In the lab, ZnO (P63mc) shows a band gap of 3.2 eV (300 K).
Q: What does DD-r²SCANH give for ZnO [I4cm, no. 108]?
A: The calculated smallest direct gap is 3.231 eV.

Q: What does HSE06 give for Rb₂PtBr₆ [Fm-3m, no. 225] (using the Rb₂PtCl₆ cell parameters)?
A: The calculated smallest direct gap is 2.049 eV.

Measurements on Rb2PdC2 (P-3m1) find a smallest direct gap of 2.77 eV (powder, diffuse reflectance).
Task: estimate the evGW@r²SCAN result for Rb₂PdC₂ [P-3m1, no. 164].
Answer: calculated smallest direct gap 2.745 eV

Task: estimate the r²SCAN+D4 result for MgZnSSe [Pmm2, no. 25].
Answer: calculated smallest direct gap 2.688 eV